{"formula": "rhombohedral Ga3Al2P2Sb3", "sg": "R3m", "case": "-0.5% biaxial strain in the (0001) plane", "xc": "HSE06", "remark": "without LO-TO splitting", "highest phonon wavenumber at q = 0 (without LO–TO splitting) [cm^-1]": 392}
{"formula": "Mg2SSe", "sg": "R-3m", "case": "-0.5% biaxial strain in the (0001) plane", "xc": "PBEsol", "remark": "without LO-TO splitting", "highest phonon wavenumber at q = 0 (without LO–TO splitting) [cm^-1]": 348}
{"formula": "orthorhombic Pb2GeSi7", "sg": "Imm2", "xc": "PET-OMat-S (machine-learned potential)", "remark": "without LO-TO splitting", "highest phonon wavenumber at q = 0 (without LO–TO splitting) [cm^-1]": 450}
{"formula": "monoclinic HgMoO4", "sg": "C2/c", "case": "+1.2% biaxial strain in the (100) plane", "xc": "PBEsol", "remark": "without LO-TO splitting", "highest phonon wavenumber at q = 0 (without LO–TO splitting) [cm^-1]": 915}
{"formula": "SrCu2SiS3Se", "sg": "P1", "case": "+0.8% biaxial strain in the (001) plane", "xc": "PBEsol", "remark": "without LO-TO splitting", "highest phonon wavenumber at q = 0 (without LO–TO splitting) [cm^-1]": 487}
{"formula": "orthorhombic Ta3Mo", "sg": "Immm", "xc": "HSE06", "remark": "without LO-TO splitting", "highest phonon wavenumber at q = 0 (without LO–TO splitting) [cm^-1]": 218}
{"formula": "orthorhombic WRh", "sg": "Pmma", "xc": "PBEsol+SOC", "remark": "without LO-TO splitting", "highest phonon wavenumber at q = 0 (without LO–TO splitting) [cm^-1]": 224}
{"formula": "cubic NbAgCu4", "sg": "F-43m", "case": "on the lattice of NbRuCu4", "xc": "r²SCAN", "remark": "without LO-TO splitting", "highest phonon wavenumber at q = 0 (without LO–TO splitting) [cm^-1]": 393}
{"formula": "tetragonal Ba2MgF6", "sg": "I4/mmm", "case": "-0.75% biaxial strain in the (001) plane", "xc": "r²SCAN", "remark": "without LO-TO splitting", "highest phonon wavenumber at q = 0 (without LO–TO splitting) [cm^-1]": 543}
{"formula": "Ta3Rh5", "sg": "Cmmm", "case": "-0.8% biaxial strain in the (001) plane", "xc": "r²SCAN", "remark": "without LO-TO splitting", "highest phonon wavenumber at q = 0 (without LO–TO splitting) [cm^-1]": 220}
{"formula": "monoclinic Sr5CdO6", "sg": "C2/m", "xc": "MACE-MPA-0 (machine-learned potential)", "remark": "without LO-TO splitting", "highest phonon wavenumber at q = 0 (without LO–TO splitting) [cm^-1]": 411}
{"formula": "trigonal Sn3PtS6Se2", "sg": "P3m1", "case": "+2.4% uniaxial strain along [11-20], other dimensions held", "xc": "r2SCAN+D3(BJ)", "remark": "without LO-TO splitting", "highest phonon wavenumber at q = 0 (without LO–TO splitting) [cm^-1]": 351}
{"formula": "rhombohedral ScInAl2N4", "sg": "R-3m", "xc": "SOGGA", "remark": "without LO-TO splitting", "highest phonon wavenumber at q = 0 (without LO–TO splitting) [cm^-1]": 720}
{"formula": "ZnCN2", "sg": "I-4m2", "xc": "LDA", "remark": "without LO-TO splitting", "highest phonon wavenumber at q = 0 (without LO–TO splitting) [cm^-1]": 2121}
{"formula": "monoclinic Ba3SrAg4Se6", "sg": "Cm", "case": "-1.5% biaxial strain in the (100) plane", "xc": "PET-OMat-S (machine-learned potential)", "remark": "without LO-TO splitting", "highest phonon wavenumber at q = 0 (without LO–TO splitting) [cm^-1]": 169}
{"formula": "CdO", "sg": "Fm-3m", "case": "+1.6% biaxial strain in the (001) plane", "xc": "HISS", "remark": "without LO-TO splitting", "highest phonon wavenumber at q = 0 (without LO–TO splitting) [cm^-1]": 309, "measured": "unstrained CdO (rocksalt, Fm-3m): highest zone-centre phonon = 262 cm⁻¹ (infrared measurements)"}
{"formula": "cubic W2CrFe", "sg": "Fm-3m", "xc": "MACE-MPA-0 (machine-learned potential)", "remark": "without LO-TO splitting", "highest phonon wavenumber at q = 0 (without LO–TO splitting) [cm^-1]": 262}
{"formula": "tetragonal In4AlAs5", "sg": "I-4m2", "xc": "PBEsol", "remark": "without LO-TO splitting", "highest phonon wavenumber at q = 0 (without LO–TO splitting) [cm^-1]": 338}
{"formula": "CuAl3As2Se2", "sg": "P-4m2", "xc": "PBEsol", "remark": "without LO-TO splitting", "highest phonon wavenumber at q = 0 (without LO–TO splitting) [cm^-1]": 394}
{"formula": "hexagonal W3N", "sg": "P6322", "xc": "PBEsol", "remark": "without LO-TO splitting", "highest phonon wavenumber at q = 0 (without LO–TO splitting) [cm^-1]": 638}
{"formula": "orthorhombic Al4NP2As", "sg": "Pmm2", "case": "-1% uniaxial strain along [001]", "xc": "PBEsol", "remark": "without LO-TO splitting", "highest phonon wavenumber at q = 0 (without LO–TO splitting) [cm^-1]": 512}
{"formula": "tetragonal KCuGaBO4", "sg": "I-4", "xc": "PBEsol", "remark": "without LO-TO splitting", "highest phonon wavenumber at q = 0 (without LO–TO splitting) [cm^-1]": 857}
{"formula": "orthorhombic SnGeSi4", "sg": "Imm2", "xc": "GFN1-xTB (tight binding)", "remark": "without LO-TO splitting", "highest phonon wavenumber at q = 0 (without LO–TO splitting) [cm^-1]": 459}
{"formula": "orthorhombic CaZr2TeO8", "sg": "Cmmm", "case": "+1.5% biaxial strain in the (001) plane", "xc": "PBEsol", "remark": "without LO-TO splitting", "highest phonon wavenumber at q = 0 (without LO–TO splitting) [cm^-1]": 742}